First-principles data

formula, symmetry, case, measured, theory, remark, result
TiHfFe4, F-43m, -, -, DFT-PBEsol, doubtful, calculated density 9.662 g cm⁻³; average distance from each atom to its closest neighbor 2.524 Å; lattice constant a 6.762 Å; Ti-site bond length averaged over the 16 nearest neighbours 2.834 Å
Na2LiScF6, Fm-3m, -, -, DFT-PBEsol, -, calculated Eg 6.14 eV
PdNi3GeSi3, Pm, -, -, DFT-r2SCAN, -, DOS within ~0.2 eV of EF 0.286 states/eV per atom
NaLaPt10, P6/mmm, -, -, DFT-PBEsol, -, calculated density 16.32 g cm⁻³; average distance from each atom to its closest neighbor 2.734 Å; lattice constant a 5.333 Å; c 8.727 Å; avg. 1NN shell distance (Pt site) 2.669 Å
CsGaOS, Pmm2, -, -, DFT-PBE, -, calculated smallest valence-to-conduction band gap at the same k-point 0.469 eV
Zn2SSe, P3m1, -, -, DFT-PBEsol, -, frequency of the lowest Γ-point optical mode (negative values denote imaginary frequencies) 40.87 cm⁻¹
LaAgSb2, P4/nmm, -2.4% isotropic strain within the (100) plane, -, DFT (LDA), doubtful, DOS within ~0.2 eV of EF 0.273 states/eV per atom
monoclinic NiP2, C2/c, -, volume 14.59 Å³/atom (diffraction), DFT-PBEsol, -, volume per atom 14.3 A^3/atom
BaNiSTe, Pmm2, at 2 GPa, -, DFT-PBEsol, -, longest Te–neighbour distance in the first coordination sphere 2.511 Å; volumetric strain -3.471 %
Li2NbBiO6, R3, +3.6% isotropic strain within the (0001) plane, -, MACE-MPA-0 (machine-learned potential), -, volume per atom 13.3 A^3/atom
PbTiO3, Pm-3m, cell parameters taken from PbHfO3, "unstrained PbTiO3 (tetragonal perovskite, P4mm): bulk modulus 85.7 GPa (X-ray diffraction)", DFT-PBE, -, compression modulus 87 GPa
Ag6GaSn, Pmm2, -, -, DFT-PBEsol, -, lattice constant a 4.683 Å; b-axis lattice constant 5.850 Å; c 5.046 Å; calculated density 10.04 g cm⁻³; average distance from each atom to its closest neighbor 2.861 Å; distance from tin to the closest atom in its first coordination shell 2.903 Å
GeSi4C5, P3m1, -, -, DFT-PBEsol, -, volume per atom 10.7 A^3/atom
PtBi2, I4/mmm, -1% isotropic strain within the (001) plane, -, DFT (LDA), -, DOS within ~0.2 eV of EF 0.428 states/eV per atom
ScGeSe2I, I-4m2, -, -, DFT-PBEsol, -, calculated Eg 0.84 eV
AlNbO4, Pnc2, -0.75% isotropic strain within the (100) plane, -, DFT-PBEsol, without LO-TO splitting, highest optical phonon frequency at Γ 877 cm⁻¹
HgZnSTe, R3m, -, -, Stillinger-Weber (force field), -, VRH shear modulus G 23.78 GPa; VRH Young's modulus 63.54 GPa; c11 99.58 GPa; c12 49.73 GPa; c13 45.18 GPa; c33 102.0 GPa
TaCrN2, P-3m1, on the lattice of TaMoN2, -, PW91, -, magnetic moment 0.34 μB/atom
MnFePt6, P4/mmm, -, -, MACE-MPA-0 (machine-learned potential), -, formation energy -0.29 eV/atom
RbAlH4, I-4m2, -, -, DFT-PBEsol, -, VRH shear modulus G 2.15 GPa; VRH Young's modulus 6.03 GPa; c11 15.80 GPa; c12 14.42 GPa; c13 5.49 GPa
InAl2PAs2, I-4m2, -, -, GW (G0W0 from PBEsol), -, calculated smallest valence-to-conduction band gap at the same k-point 1.902 eV
Ba2BiPbS6, C2/m, -, -, SevenNet-l3i5 (machine-learned potential), -, formation energy -0.88 eV/atom
alpha-LiFePO4, -, -1% isotropic strain within the (001) plane, "unstrained LiFePO4 (orthorhombic olivine, Pnma): saturation moment per atom 0.6286 μB (single crystal, in a saturating field, 5 K, pulsed-field magnetization)", LAK, -, magnetic moment 0.57 μB/atom
GaBNSb, P3m1, -, -, DFT-PBE, -, DOS within ~0.2 eV of EF 0.128 states/eV per atom